Calculated properties

Q: What does TASK give for Rb2PdOSe (Imm2)?
A: The mean electron mass is 1.15 m_e.

Task: estimate the mBEEF result for Pt3Au2 (P-3m1) (ε_biax = +3% in the (11-20) plane).
Answer: density of states within about 0.2 eV of the Fermi level 0.823 states/eV per atom, energy relative to the unstrained cell 26.16 meV/atom and mean in-plane stress, positive in tension 9.072 GPa

In the lab, Au4Cr (I4/m) shows an ordered moment of 3.2 μB (Au4X structure, for Cr, literature magnetic measurement).
Q: What does r²SCAN give for Au4Cr (I4/m) (remark: not the ground state)?
A: The density of states within about 0.2 eV of the Fermi level is 0.389 states/eV per atom, the spin polarisation near the Fermi level is 21.31 % and the largest spin moment on one atom is 3.921 μB.

Task: estimate the GFN1-xTB (tight binding) result for GaAl2PAs2 (P3m1) (-1.2% biaxial strain in the (0001) plane).
Answer: energy relative to the unstrained cell 2.746 meV/atom and mean in-plane stress, positive in tension -1.708 GPa

Q: What does rVV10 give for Zn2P2Se5S (P1)?
A: The mean electron mass is 0.16 m_e.

Q: What does MACE-MPA-0 (machine-learned potential) give for Sr2HfSe4 (I4/mmm)?
A: The bulk modulus is 53 GPa.

Q: What does DFT-LDA give for Ga3SbS3 (Cm)?
A: The volume is 23.8 Å³/atom.

Task: estimate the SevenNet-0 (machine-learned potential) result for Sr2Bi2Se7 (Imma).
Answer: shear modulus (Hill average) 9.23 GPa, Young's modulus (Hill average) 25.54 GPa, Poisson's ratio (Hill average) 0.383, longitudinal speed of sound in a polycrystal 2.983 km/s, transverse speed of sound in a polycrystal 1.299 km/s and elastic Debye temperature 138.1 K

Task: estimate the PET-OMAD-S (machine-learned potential) result for Nb2PtPd3 (Pmm2) (remark: without LO-TO splitting).
Answer: top optical phonon 211 cm-1

In experiments on unstrained YInO3 (P63cm), the band gap is 3.8 eV (powder, diffuse reflectance edge).
Task: estimate the HISS result for YInO3 (Pnma) (+2.25% shear strain between [001] and [010]).
Answer: computed band gap 5.19 eV

Task: estimate the DFT-LDA result for CaSO2 (Aea2).
Answer: hole mass (harmonic mean over directions) 1.560 m_e

Q: What does HISS give for Sr2Au3Ge (R-3m) (ε_biax = -0.75% in the (0001) plane)?
A: The lowest optical phonon at the zone centre (negative if imaginary) is 20.43 cm⁻¹.

Q: What does r²SCAN give for Al5P4Sb (I-4) (-1.5% biaxial strain in the (001) plane)?
A: The lattice constant a is 8.725 Å, the lattice constant c is 5.690 Å, the density is 2.918 g/cm³, the mean distance to the nearest neighbour is 2.386 Å, the shortest distance from Sb to its first shell of neighbours is 2.608 Å and the longest distance from Sb to its first shell of neighbours is 2.608 Å.

Q: What does optB86b-vdW give for RbKLiAs (P2_1/m)?
A: The energy of formation is -0.49 eV/atom.

Task: estimate the PET-OMat-S (machine-learned potential) result for HfTa2N (P4/nmm).
Answer: shear modulus (Hill average) 82.97 GPa, Young's modulus (Hill average) 219.3 GPa, elastic constant C11 286.4 GPa, elastic constant C12 148.2 GPa, elastic constant C13 164.1 GPa and elastic constant C33 322.4 GPa

Task: estimate the DD-r2SCANH result for BaSr2ZnSi2O8 (P-3m1) (ε_biax = -2.25% in the (11-20) plane).
Answer: computed band gap 8.27 eV

Task: estimate the SevenNet-l3i5 (machine-learned potential) result for Ca2Cu2SbAs (Imma).
Answer: bulk modulus 45 GPa

Task: estimate the GGA-PBEsol result for La2RuGe (Amm2) (remark: doubtful).
Answer: Drude plasma energy (mean over directions) 3.011 eV, resistivity times mean free path, ρλ (mean over directions) 22.35 10⁻¹⁶ Ω m², transverse speed of sound in a polycrystal 1.585 km/s and elastic Debye temperature 184.0 K

Q: What does optB88-vdW give for CaSn2S3 (I4/mmm)?
A: The volume is 24.4 Å³/atom.

Q: What does MACE-MPA-0 (machine-learned potential) give for TiSiO4 (P6_3mc)?
A: The volume is 20.8 Å³/atom.

Task: estimate the HSE result for ZrTaSe2Te2 (P3m1) (fixed ZrPtSe2Te2 cell).
Answer: density of states within about 0.2 eV of the Fermi level 0.432 states/eV per atom

Q: What does r²SCAN give for CsTiO6Cl (P312)?
A: The density is 3.731 g/cm³, the mean distance to the nearest neighbour is 1.855 Å, the lattice constant a is 4.898 Å, the lattice constant c is 6.688 Å and the mean distance from the Cl site to its 6 nearest neighbours is 1.674 Å.

Task: estimate the WC result for BaPd2Au (R-3m) (remark: doubtful: it includes the strain energy of another functional's geometry).
Answer: energy of formation -0.47 eV/atom

Q: What does r²SCAN give for ordered Mg0.75Zn0.25O (Cmmm)?
A: The mean lattice thermal conductivity at 300 K is 20.36 W/(m K) and the mean lattice thermal conductivity at 300 K with a single isotope of each element is 21.23 W/(m K).

Q: What does r2SCAN+D3(BJ) give for Sn2PtS4Se2 (C2/m)?
A: The volume is 22.8 Å³/atom.

Task: estimate the optB88-vdW result for NbTaSi2C4 (P3m1) (uniaxially strained by -2.4% along [11-20], zero transverse strain).
Answer: density of states within about 0.2 eV of the Fermi level 0.408 states/eV per atom, energy relative to the unstrained cell 8.730 meV/atom and uniaxial stress, positive in tension -9.467 GPa

Task: estimate the GGA-PBEsol result for IrNi5 (Cmmm).
Answer: volume 11.1 Å³/atom

Task: estimate the GGA-PBEsol result for HfMoSn2S8 (C2/m) (ε_biax = -0.75% in the (010) plane).
Answer: volume 22.1 Å³/atom

Q: What does HSEsol+SOC give for ordered Ba0.5Ca0.5As (P-6m2) ([1-100] axis strained uniaxially by +1%)?
A: The volume is 30.7 Å³/atom.

Q: What does GW (G0W0@HSE06) give for ordered ZnSe0.25Te0.75 (P3m1)?
A: The computed band gap is 1.99 eV.

Q: What does HSE give for Fe5Ni (P4/mmm) (remark: not the ground state)?
A: The computed band gap is 0.00 eV.

Q: What does MS-B86bl give for Co7Ge (Fm-3m)?
A: The net moment is 1.37 μB/atom.